DFT results

According to DFT (LDA), Ge7Si in P-4m2 (-1% uniaxial strain along [100]) has a strain-induced change in total energy of 0.944 meV atom⁻¹ and a uniaxial stress (tension positive) of -1.369 GPa.

According to DFT-PBEsol, Mg2PbSe2Te in Immm, orthorhombic has a theoretical lowest direct band-gap energy E_dir of 1.265 eV.

According to MS-PBEl, TiZrMg2N4 in P2/m, monoclinic has a theoretical energy gap of 0.8 eV.

At the CHGNet 0.3.0+D3(BJ) (machine-learned potential) level, BiH3 in Ama2, orthorhombic (remark: doubtful: it relaxed to a cell whose proportions differ from the given one's by over 8%) shows a volume per atom of 12 A^3/atom.

According to PBEsol+DMFT, InPd4Mn3 in I4/mmm, tetragonal (P = 2 GPa) (remark: not the ground state) has a max. long-lived d moment (PM state) of 3.931 μB and a maximum instantaneous local moment of a d shell of 4.018 μB.

At the v2-sregTM level, Zr3HfSe2Te6 in P2/m (-1.2% biaxial strain in the (010) plane) shows a DOS near EF (about ±0.4 eV) of 0.252 states/eV per atom.

According to hybrid DFT (HSE06), ZrO2 in Pbcn, orthorhombic has a theoretical lowest direct band-gap energy E_dir of 5.981 eV. In the lab, ZrO2 (monoclinic, P21/c) shows a smallest direct gap of 5.3 eV (electron energy loss spectroscopy).

According to DFT-PBEsol, K2CO3 in P21/m has a theoretical density of 2.323 g/cm³, an average nearest-neighbour interatomic distance of 1.743 angstrom, a lattice constant a of 3.688 angstrom, a b lattice parameter of 10.59 angstrom, a lattice parameter c of 5.063 angstrom and an interaxial angle β in the conventional cell of 92.54 deg. In experiments on K2CO3 (P21/c), the density is 2.43 g/cm³ (298 K).

At the DFT (LDA) level, Ir3Ag2Co2 in Cm, monoclinic shows a DOS near EF (about ±0.2 eV) of 1.242 states/eV per atom, a spin polarization near EF of -11.77 % and a largest local magnetic moment (spin contribution) of 1.458 μB.

According to hybrid DFT (HSE06), CsGaTe2 in Ama2 (+1.5% shear strain between [100] and [001]) has a theoretical energy gap of 2.3 eV.

According to DFT-PBEsol, Ni3Pt2Co3Fe8 in Amm2, orthorhombic ((100) biaxial strain, ε = +0.8%) has a volume per atom of 12 A^3/atom.

At the AM05 level, ZnAu2Nb in Fm-3m, cubic (remark: doubtful: it includes the strain energy of another functional's geometry) shows a formation energy of -0.1 eV atom⁻¹.

At the DFT-PBEsol level, Pd5Re in Cmmm, orthorhombic shows a DOS near EF (about ±0.2 eV) of 0.915 states/eV per atom.

According to DFT-PBEsol, pyrite-type PbO2 in Pa-3, cubic has a vL (polycrystal) of 4.747 km/s, a transverse wave speed cT in a polycrystalline solid of 2.415 km/s and a θD from the mean sound velocity of 343.1 K.

At the DFT-PBEsol level, Cr2Hf3C2N3 in R3m, rhombohedral shows a DOS near EF (about ±0.2 eV) of 0.467 states/eV per atom, a spin polarization near EF of 46.47 % and a largest local magnetic moment (spin contribution) of 1.722 μB.

According to DFT (r2SCAN), CuMoFe2Pt4 in P4/mmm (-0.75% biaxial strain in the (001) plane) has a DOS near EF (about ±0.2 eV) of 0.528 states/eV per atom, a spin polarization near EF of -20.63 %, a largest local magnetic moment (spin contribution) of 3.261 μB, a strain-induced change in total energy of 1.872 meV atom⁻¹ and an average in-plane stress (tensile positive) of -2.707 GPa.

According to MS-PBEl, Cu3Mg2Si in R-3m, rhombohedral has a volume per atom of 14 A^3/atom.

According to DFT-PBEsol, TiRb2ClBr5 in I4mm, tetragonal has a volume per atom of 31 A^3/atom.

At the DFT (r2SCAN) level, Zn2CuGe in P6_3/mmc, hexagonal shows a DOS near EF (about ±0.2 eV) of 0.318 states/eV per atom.

At the hybrid DFT (HSE06) level, CuCsBr3 in I4/mmm, tetragonal (+0.8% uniaxial deformation along [001]) shows a theoretical energy gap of 0.7 eV. Experimentally, unstrained CuCsBr3 (orthorhombic, face-sharing octahedral dimers, C2221) has a band gap of 1.8 eV (powder, 300 K, diffuse reflectance UV-Vis).

According to DFT (r2SCAN), Sn2Ir2SeS in Pc, monoclinic has an electron effective mass m* of 1.75 m_e.

According to hybrid DFT (HSE06), W2Ti in P6_3/mmc, hexagonal has a DOS near EF (about ±0.4 eV) of 0.371 states/eV per atom, a VRH shear modulus G of 91.94 GPa, a VRH Young's modulus of 243.9 GPa, an elastic stiffness c11 of 388.6 GPa, an elastic stiffness c12 of 163.5 GPa and an elastic stiffness c13 of 160.2 GPa.

According to MACE-MPA-0 (machine-learned potential), Sc2GeTe in P3m1, trigonal has a formation energy of -0.9 eV atom⁻¹.

According to DFT (r2SCAN), WBi2O6 in C2/m, monoclinic (remark: doubtful) has a direction-averaged hole mass mh (harmonic mean) of 1.986 m_e.

According to DFT-PBEsol, ZnPb3SSe3 in Amm2, orthorhombic (P = 1 GPa) has a volume per atom of 26 A^3/atom.

According to DFT-PBEsol, SnAl2GaIrSc3Ge in Ima2, orthorhombic has a DOS near EF (about ±0.4 eV) of 0.336 states/eV per atom.

At the DFT (r2SCAN) level, NbCoNiAl in P-43m (remark: doubtful) shows a magnetic moment per atom of 0.4 μB/atom.

According to hybrid DFT (HSE06), GaNi2Fe in P4/mmm, tetragonal has a theoretical energy gap of 0.0 eV.

According to DFT (LDA), PtSrBr6 in R-3, rhombohedral (remark: doubtful: it includes the strain energy of another functional's geometry) has a formation energy of -1.2 eV atom⁻¹.

At the DFT (LDA) level, C5H5NO3S in P2_1/c, monoclinic shows a theoretical energy gap of 2.7 eV.

According to DFT-PBEsol, Bi3Sr7O2 in I4/mmm, tetragonal (remark: without LO-TO splitting) has a highest-frequency Γ mode without LO–TO splitting of 280 cm⁻¹.

At the DFT-PBEsol level, Ga4AgCu3Pt8 in Immm, orthorhombic (P = 10 GPa) shows a volume per atom of 14 A^3/atom.